UO2(SeO3) (P21/m); r2SCAN+rVV10; volume: 14.8 Å³/atom [experiment: volume = 15.22 Å³/atom (diffraction)]
Li₂SrV₂O₇ (I4/mmm, #139); r2SCAN meta-GGA; volume: 10.1 Å³/atom